Computed values

L12 TaRh₃ (-3.6% uniaxial strain parallel to [110]) was studied in hybrid DFT (HSE06), where its cell volume per atom equals 14 A^3/atom. As measured, unstrained TaRh3 (Pm-3m) has a volume of 14.38 Å³/atom (diffraction).